Simulation summary

In the lab, NbC (Fm-3m) shows a work function of 3.8 eV. RPBE predicts that the (001) surface of rock-salt NbC (Fm-3m) (13.4 Å film) has a work function of 3.55 eV.
WC gives face-centered cubic elemental silver (remark: doubtful) a density of states within about 0.4 eV of the Fermi level of 0.324 states/eV per atom.
DFT (PBE) predicts that a (010) slab of RhSi (rhodium silicide) (P2<sub>1</sub>/c, No. 14) (6.9 Å thick) has a work function of 4.62 eV.
revPBE+D3(BJ) predicts that alpha-germanium(001) surface (d<sub>slab</sub> = 4.3 Å, hydrogen termination) has an ionization potential of 5.34 eV.
DFT (LDA) gives the (100) surface of orthorhombic NiGe (Pnma) (10.7 Å film) (remark: doubtful: it includes the strain energy of another functional's geometry) a surface energy of 2.28 J/m².
Measurements on PtAs2 (Pa-3) find a formation enthalpy of -175.7 kJ/mol (powder, 298 K, torsion effusion decomposition pressures). MACE-MPA-0 (machine-learned potential) gives PtAs<sub>2</sub> (platinum diarsenide) (P-3m1, No. 164) (remark: doubtful: it relaxed to a cell whose proportions differ from the given one's by over 8%) a formation energy of -0.21 eV per atom.
optB88-vdW gives CoRu<sub>2</sub>Ni<sub>2</sub>Si<sub>10</sub> (Imm2, No. 44) a density of states within about 0.4 eV of the Fermi level of 0.374 states/eV per atom.
DFT (PBE) predicts that AlVC<sub>2</sub> (R3m, No. 160) has a mean electron effective mass of 0.66 electron masses.
DFT (PBE) gives SnGe3Hf2N8 (Pm) a density of 6.438 g/cm³, a mean distance to the nearest neighbour of 1.920 Å, a lattice constant a of 8.340 Å, a lattice constant b of 3.298 Å, a lattice constant c of 8.431 Å and a β of the conventional cell of 116.3 °.
DFT (LDA) gives P substituting for S in Sn2SSe3 (P2/m) (1 in 4) (remark: doubtful: the moment doesn't fit the electron count, so bands are partly filled on this k-mesh) a net spin moment of the cell of 0.806 μB and a largest spin moment on one atom of 0.401 μB.
DFT (PBE) predicts that Li<sub>2</sub>CdGeO<sub>4</sub> (C222<sub>1</sub>, No. 20) (remark: doubtful) has a hole mass (harmonic mean over directions) of 2.886 m_e.
DFT (PBEsol) predicts that SnSiO4 (Pmn21) has a volume of 10.0 Å³ per atom.